Calculated properties

In experiments on Bi2S3 (orthorhombic, Pnma), the formation enthalpy is -143.1 kJ/mol (298 K). With rev-vdW-DF2, we obtain for Bi₂S₃ (P6₃mc, hexagonal) a formation energy per atom of -0.40 eV per atom.
Calculations on the neutral O vacancy in RuTaO₅ (P2₁/c, monoclinic) (O-rich) with r²SCAN yield an energy of formation of 2.14 eV.
Calculations on a Ba₂ScSbO₃(100) slab (P4/nmm, tetragonal) with r2SCAN+rVV10 yield a γ_surf of 0.63 J m⁻².
With r2SCAN+rVV10, we obtain for K5Pd7Sc5Te19 (P3m1) a formation energy per atom of -0.96 eV per atom.
Measurements on AgGaTe2 (I-42d) find a volume of 29.51 Å³/atom (diffraction). With r2SCAN+rVV10, we obtain for chalcopyrite AgGaTe₂ a V/N of 30.2 Å3/atom.
Experiment gives SiP2 (Pnma) an optical gap of 2.06 eV (5.5 K, A-exciton photoluminescence). With HSE06, we obtain for o-SiP₂ (Pnma, orthorhombic) a calculated band gap of 2.09 eV.
Calculations on HfNiAs (P6̄m2, hexagonal) (no spin) with r²SCAN yield a V/N of 15.5 Å3/atom.
With r²SCAN, we obtain for Rb₂Ti₂O₅ (P4/nmm, tetragonal) a net magnetization of 0.00 μ_B/atom.
Calculations on Gd₂VO₂Se₂ (C2/m, monoclinic) with HSE06 yield a calculated minimum direct band gap of 2.42 eV and a calculated band gap with SOC of 2.39 eV.
Calculations on TaNbO₅ (P2₁/m, monoclinic) with r²SCAN yield a mass density of 6.04 g cm⁻³, an energy above the lowest-energy combination of other phases of 14 meV per atom and a cohesive energy per atom of 7.06 eV per atom.
Calculations on KCu₃Ni₃Sc(P₂O₇)₄ (P2, monoclinic) with HSEsol yield a calculated band gap of 3.50 eV.
Calculations on the (0001) surface of Na6SrTh6F30 (R-3) with r2SCAN+rVV10 yield a work function Φ of 2.13 eV.
With r²SCAN, we obtain for a Mo₆ZnP(321) slab (Pm3̄, cubic) a γ_surf of 2.73 J m⁻².
With r2SCAN+rVV10, we obtain for DyAl₃C₃ (Pnma, orthorhombic) a V/N of 12.4 Å3/atom.
Calculations on Li₃TaTe₄ (P4̄3m, cubic) with r2SCAN+rVV10 yield a V/N of 34.6 Å3/atom.
With r2SCAN+U, we obtain for Li3Mo4O8 (P2) a net magnetization of 0.00 μ_B/atom.
Calculations on Ba₃Lu(AsO₄)₃ (R3c, rhombohedral) with HSE06 yield a V/N of 18.7 Å3/atom.
Calculations on a NiIn₈Se₆(230) slab (Pnnm, orthorhombic) (no spin) with r2SCAN+rVV10 (remark: perhaps lowered by a distortion) yield a γ_surf of 0.52 J m⁻².
With r²SCAN, we obtain for a Na₈SrZnW₂N₈(21̄0) slab (P1, triclinic) (remark: may be polar) a γ_surf of 0.51 J m⁻².
With r2SCAN+rVV10, we obtain for ordered Ga₀.₅Al₀.₅Sb (P4̄m2, tetragonal) a calculated band gap of 1.07 eV.
Calculations on K₂Bi₂Ti₃O₁₀ (Aea2, orthorhombic) with r2SCAN+rVV10, without spin-orbit coupling, averaged at 300 K, over all directions yield a ⟨mh*⟩ of 5.65 m₀.
With r²SCAN, we obtain for Ca₃Sc₄O₉ (C2/m, monoclinic) a V/N of 12.1 Å3/atom.
With r²SCAN, we obtain for La₂NiN (Cmcm, orthorhombic) a B0 of 82 GPa.
Calculations on Hf₇C₅Bi₄ (P3̄m1, trigonal) with r²SCAN yield a modulus of elasticity in shear of 35 GPa and a Young's modulus of elasticity of 88 GPa.